crystal  symmetry  case  observed  theory  remark  net magnetization [Bohr magnetons per atom]
MnPb  P213  -  -  MS1  -  2.01
Ti3WAu2  P4/mmm  -  -  WC  doubtful  0.15
Mn2FeAl  P4/mmm  -  -  AM05  -  1.36
BaSr2NiO4  C2/c  at 7.5 GPa  -  HSE06  -  0.25
TaMoS3Te  P3m1  -  -  r²SCAN+D3(BJ)  doubtful: two programs disagree under rVV10  0.14
VCo3Al2  P4/mmm  -  -  PBEsol  -  0.36
FeAs2O  Pmc21  -3.6% uniaxial strain along [100]  -  SOGGA  -  0.00
FeRu3  C2/m  -  -  PBEsol+SOC  not the ground state  0.47
Cr2FeIr9  P-3m1  -  -  r2SCAN  doubtful: two programs disagree under PBEsol  0.51
Hf2VSSe5  P3m1  on the lattice of Hf2SnSSe5  -  rVV10  -  0.12
Pd4NiAu  P4/mmm  -  -  PBEsol+SOC  doubtful  0.30
paramontroseite VO2  -  -1.2% biaxial strain in the (010) plane  -  HSE06  -  0.33
FeCo4Pd  P2/m  -  -  LDA  -  1.61
MnCoPtNi  Pmmm  +0.75% biaxial strain in the (001) plane  -  WC  -  1.45
Fe3CoB2  Fmm2  -  -  WC  -  1.06
Ca3Fe2O5  Immm  -  -  PBEsol  doubtful: two programs disagree under PBEsol  0.48
BaSrCrTaO6  F-43m  at 8 GPa  -  AM05  not the ground state  0.30
Fe2CoPtNi2  P4mm  -0.8% biaxial strain in the (110) plane  -  PBEsol+SOC  -  1.44
MnC2N2S2  P-1  -  -  r²SCAN+rVV10  -  0.00
CuAu-I-type PtMn  -  -1.6% uniaxial strain along [001]  -  MVS  -  0.00
VFe3  Pm-3m  -0.5% uniaxial strain along [111]  -  r2SCAN  doubtful  1.20
SrMn2NAs  Cmcm  on the lattice of CaMn2NAs  -  r2SCAN  -  0.00
CsOsF6  R-3  -1.5% uniaxial strain along [1-100]  -  GAM  -  0.38
WCo2  Fd-3m  -  -  LDA  -  0.00
Fe2Si  P-3m1  +1.5% shear strain between [0001] and [11-20]  -  PBEsol  -  0.67
D022 VPt3  -  +1.5% uniaxial strain along [110]  unstrained VPt3 (I4/mmm): saturation moment per atom 0.025 μB (4.2 K, high-field magnetization to 150 kOe)  r2SCAN  -  0.26
Y2Mn2FeCoGe4  C222  -  -  MVS  -  1.16
AuBe5-type ZrNi5  F-43m  -  -  LDA  -  0.00
InGaV2As4  Amm2  -  -  PBEsol  -  0.49
Mn2Fe2N  P4/mmm  -  -  PBEsol+SOC  -  2.07
YCoSi  P4/nmm  -  -  HSE06  doubtful: it relaxed to a cell whose proportions differ from the given one's by over 8%  0.59
BaIrF6  R-3m  -0.75% biaxial strain in the (11-20) plane  -  PBEsol  -  0.12